Computed values

## monoclinic MgPb2SnSe4 (C2/m)
PET-MAD-S 1.6 (machine-learned potential) results
V/N: 26.8 Å^3/atom

## monoclinic Fe2Pt4Pd3 (C2/m)
SevenNet-0 (machine-learned potential) results
V/N: 14.7 Å^3/atom

## monoclinic BaSiSe3 (C2/m)
HSE results
V/N: 29.4 Å^3/atom

## monoclinic Ni3Cu7 (C2/m)
GGA-PBEsol results
V/N: 11.0 Å^3/atom

## tetragonal Hf2CuGa2 (P4/mbm)
r²SCAN results
V/N: 17.0 Å^3/atom

## Ca4CuAg3Te4F4 (I-42m)
PET-MAD-S 1.6+D3(BJ) (machine-learned potential) results
V/N: 20.1 Å^3/atom

## triclinic PbSn5SeS5 (P1)
PET-MAD-S 1.6 (machine-learned potential) results
V/N: 26.8 Å^3/atom

## cubic Cs2NaTiCl6 (Fm-3m)
PET-OMat-S (machine-learned potential) results
V/N: 29.4 Å^3/atom

## L-Mg2NF
HSE results
V/N: 10.9 Å^3/atom
experiment: volume 11.00 Å³/atom (diffraction)

## monoclinic TaNi5 (P2/m)
HSE results
V/N: 11.5 Å^3/atom

## tetragonal ZnCd4Se5 (I-4)
GGA-PBEsol results
V/N: 26.9 Å^3/atom

## tetragonal VPd2Au2 (I4/mmm)
PET-OMat-S (machine-learned potential) results
V/N: 15.9 Å^3/atom

## monoclinic In4AsP3S4 (Cm)
GGA-PBEsol results
V/N: 20.3 Å^3/atom

## Sc4BiTeSe2 (I-4m2)
GGA-PBEsol results
V/N: 22.6 Å^3/atom

## monoclinic Zn2Sn2SiGeO10 (C2)
SevenNet-0 (machine-learned potential) results
V/N: 13.2 Å^3/atom

## cubic Rb2NaRhF6 (Fm-3m)
GGA-PBEsol results
V/N: 15.2 Å^3/atom
experiment: volume 15.31 Å³/atom (diffraction)

## monoclinic Ti5Se3S (Cm)
r²SCAN results
V/N: 17.8 Å^3/atom

## LaScZn2 (P4/mmm)
GGA-PBEsol results
V/N: 21.2 Å^3/atom

## monoclinic arsenic trioxide (P21)
r²SCAN+D3(BJ) results
V/N: 16.1 Å^3/atom
experiment: As2O3 (P21/c): volume 15.30 Å³/atom (diffraction)

## WS3 (Pm-3m)
PET-OMAD-S (machine-learned potential) results
V/N: 25.0 Å^3/atom

## monoclinic CsRbAg6S4 (C2/m)
GGA-PBEsol results
V/N: 29.1 Å^3/atom

## hexagonal Nb6CuAs2 (P-62m)
r²SCAN results
V/N: 16.8 Å^3/atom

## cubic Ti4Ag4Cu4Al3Ga (P-43m)
r²SCAN results
V/N: 15.0 Å^3/atom

## orthorhombic Nb3TaC3 (Cmcm)
HSEsol results
V/N: 12.1 Å^3/atom

## monoclinic V8In (C2/m)
PET-MAD-S 1.6 (machine-learned potential) results
V/N: 14.4 Å^3/atom

## FeSb2 (Pnnm)
CHGNet 0.3.0 (machine-learned potential) results
V/N: 20.2 Å^3/atom
experiment: volume 20.32 Å³/atom (diffraction)

## tetragonal Ni8Pd2AlGa5 (I4/mmm)
GGA-PBEsol results
V/N: 12.0 Å^3/atom

## CsBr2 (C2/m)
r²SCAN results
V/N: 47.0 Å^3/atom

## tetragonal TlAlSe2 (I4/mcm)
GGA-PBEsol results
V/N: 25.2 Å^3/atom

## Sc6AsS5 (C2/m)
GGA-PBEsol results
V/N: 17.5 Å^3/atom

## monoclinic WNb6 (C2/m)
GGA-PBEsol results
V/N: 17.1 Å^3/atom

## hexagonal TiCu2 (P63/mmc)
EAM (force field) results
V/N: 13.5 Å^3/atom